Computed values

Ge3Sb2SeTe5 (R3m, No. 160); rVV10; C33: 39.05 GPa; C44: 24.23 GPa; isotropic Poisson ratio (VRH): 0.268
Ca2N2F (C2/c, No. 15), -2% biaxial strain in the (001) plane; PBEsol; calculated electronic band gap: 0.00 eV
monoclinic Ga2S3, -1.5% uniaxial strain along [010]; PET-OMat-S (machine-learned potential) (remark: without LO-TO splitting); highest phonon wavenumber at q = 0 (without LO–TO splitting): 387 cm⁻¹; vs experiment: unstrained Ga2S3 (Cc): highest zone-centre phonon 407 cm⁻¹ (powder, Raman scattering)
Ag2SiS3 (Cc, No. 9); HSE06; K0: 53 GPa
YPt2Al (R-3m, No. 166); r2SCAN; phonon-limited basal-plane resistivity at 300 K: 11.28 μΩ·cm; phonon resistivity ρph parallel to c at T = 300 K: 24.76 μΩ·cm; λep: 0.422; conduction-electron mean free path at 300 K: 8.270 nm
TiRuCN (Pmm2, No. 25); HSE06; average DOS within approximately ±0.2 eV of the Fermi level: 0.334 states/eV per atom; ⟨vF⟩: 3.085 10⁵ m/s
Cd2SnGeAs4 (I-4); r2SCAN (remark: without LO-TO splitting); highest phonon wavenumber at q = 0 (without LO–TO splitting): 252 cm⁻¹
Li2Mg2AsP (P-4m2, No. 115), 1 + 1 superlattice; r2SCAN; calculated electronic band gap: 1.68 eV